First-principles data

Cs3 Ge2 O7 V1 (C2/c)
functional: PBE+U
max. atomic spin moment m$_s$: 1.870 μB

Li7Mn4RhO12 (C2)
functional: HSE06 hybrid DFT
max. atomic spin moment m$_s$: 3.705 μB

C8 Cr7 Ru6 (P6/m)
functional: DFT (PBE)
max. atomic spin moment m$_s$: 3.690 μB

B2 Ca1 Cr1 O6 (R$\bar{3}$)
functional: r2SCAN meta-GGA
max. atomic spin moment m$_s$: 2.180 μB

chromium(III) chloride, ultrathin sheet, biaxial in-plane strain ε = +3%
functional: DFT (PBE)
max. atomic spin moment m$_s$: 2.888 μB
strain energy E$_s$: 10.49 meV atom⁻¹
average in-plane stress σ$_{2D}$ (+ tensile, − compressive): 1.336 N/m

zinc manganite (I4$_1$/a)
functional: DFT (PBEsol)
remark: not the ground state
max. atomic spin moment m$_s$: 3.614 μB

Ba2 Mn3 O10 Sr2 (I4/mmm)
functional: r2SCAN meta-GGA
max. atomic spin moment m$_s$: 2.940 μB

Co1 Na1 O4 V1 (Cmcm)
functional: PBE+U
max. atomic spin moment m$_s$: 2.720 μB

chromia (R$\bar{3}$c), ε_[0001] = -0.75%, uniaxial
functional: DFT (PBEsol)
max. atomic spin moment m$_s$: 2.526 μB
strain energy E$_s$: 0.337 meV atom⁻¹
applied uniaxial stress (σ > 0 for tension): -1.403 GPa
measured: unstrained Cr2O3 (R-3c): ordered moment = 2.76 μB (for Cr, extrapolated to 0 K)

Ba3 Cr1 Hg1 O6 (C2/c)
functional: r2SCAN meta-GGA
max. atomic spin moment m$_s$: 2.080 μB

Ba5VSn4O15 (Cmmm)
functional: r2SCAN meta-GGA
max. atomic spin moment m$_s$: 1.050 μB

Li3 Ni2 O6 Sb1 (C2/m), with the lattice vectors of Li$_3$Zn$_2$SbO$_6$
functional: AM05
max. atomic spin moment m$_s$: 1.520 μB
measured: Li3 Ni2 O6 Sb1 (C2/m): ordered moment = 1.62 μB (for Ni, at a low temperature, by neutron diffraction, on a powder)